At the r2SCAN level, layered antiperovskite Li7O2Br3 shows a band gap pressure coefficient of 154 meV/GPa, a calculated band gap volume deformation potential of -5.93 eV and a K of 38.6 GPa.
At the r2SCAN level, ErAgS2 [I41md, #109] (remark: 4f levels left out) shows a band gap pressure coefficient of 8.3 meV/GPa, a calculated band gap volume deformation potential of -0.57 eV and a K of 68.9 GPa.
At the r2SCAN level, BaMg2Hf2O7 [I4/mmm, #139] shows a band gap pressure coefficient of 12.2 meV/GPa, a calculated band gap volume deformation potential of -1.96 eV, a calculated dE_g^dir/d ln V of -0.77 eV and a K of 160 GPa.
According to r2SCAN, boron trioxide-I has a band gap pressure coefficient of 48.0 meV/GPa, a calculated band gap volume deformation potential of -2.08 eV, a calculated dE_g^dir/d ln V of -2.61 eV and a K of 43.2 GPa. Measurements on B2O3 (Cmc21) find a bulk modulus of 169.9 GPa (XRD equation of state).
According to r2SCAN, NiMn3Cr8S16 [R3m, #160] has a band gap pressure coefficient of -23.3 meV/GPa, a calculated band gap volume deformation potential of 2.07 eV, a slope of ln(magnetic moment) vs. ln(volume) of 0.38 and a K of 88.7 GPa.
At the r2SCAN level, GaCrV3Se8 [R3m, #160] shows a band gap pressure coefficient of -44.7 meV/GPa, a calculated band gap volume deformation potential of 2.69 eV, a calculated dE_g^dir/d ln V of 0.14 eV, a slope of ln(magnetic moment) vs. ln(volume) of 0.34 and a K of 60.2 GPa.
According to r2SCAN+rVV10, Y6PtI10 [P-1, #2] has a band gap pressure coefficient of -111 meV/GPa, a calculated band gap volume deformation potential of 2.36 eV, a calculated dE_g^dir/d ln V of 1.89 eV and a K of 21.3 GPa.
According to r2SCAN+U, Rb3NiF7 [P4/mbm, #127] has a band gap pressure coefficient of -8.2 meV/GPa, a calculated band gap volume deformation potential of 0.25 eV, a calculated dE_g^dir/d ln V of 0.24 eV and a K of 30.8 GPa.
According to r2SCAN, KCu4AsS4 [P21] has a band gap pressure coefficient of -33.9 meV/GPa, a calculated band gap volume deformation potential of 1.54 eV and a K of 45.5 GPa.
According to r2SCAN, Ag2PO3F [C2/c] has a band gap pressure coefficient of -36.1 meV/GPa, a calculated band gap volume deformation potential of 1.95 eV, a calculated dE_g^dir/d ln V of 2.10 eV and a K of 54.1 GPa.
At the r2SCAN level, beta-tantalum oxynitride [P21/c, #14] shows a band gap pressure coefficient of -2.4 meV/GPa, a calculated band gap volume deformation potential of 0.69 eV, a calculated dE_g^dir/d ln V of 1.14 eV and a K of 291 GPa.
According to r2SCAN+rVV10, C4H7CdN3O6S [P-1, #2] has a band gap pressure coefficient of -57.9 meV/GPa, a calculated band gap volume deformation potential of 1.43 eV, a calculated dE_g^dir/d ln V of 1.50 eV and a K of 24.8 GPa.
According to r2SCAN+U, AlCrMoO6 [P42nm, #102] has a band gap pressure coefficient of -10.6 meV/GPa, a calculated band gap volume deformation potential of 2.40 eV, a calculated dE_g^dir/d ln V of 2.39 eV, a slope of ln(magnetic moment) vs. ln(volume) of 0.21 and a K of 228 GPa.
According to r2SCAN, ZnGaAlF6 [P312] has a band gap pressure coefficient of -161 meV/GPa, a calculated band gap volume deformation potential of 6.29 eV, a calculated dE_g^dir/d ln V of 5.86 eV and a K of 39.2 GPa.
According to r2SCAN, RbBiO2 [C2/c, #15] has a band gap pressure coefficient of -80.7 meV/GPa, a calculated band gap volume deformation potential of 1.84 eV, a calculated dE_g^dir/d ln V of 1.84 eV and a K of 22.8 GPa.
According to r2SCAN, SrZnZr2N4 [Cmcm, #63] has a band gap pressure coefficient of -13.8 meV/GPa, a calculated band gap volume deformation potential of 2.29 eV, a calculated dE_g^dir/d ln V of 2.24 eV and a K of 166 GPa.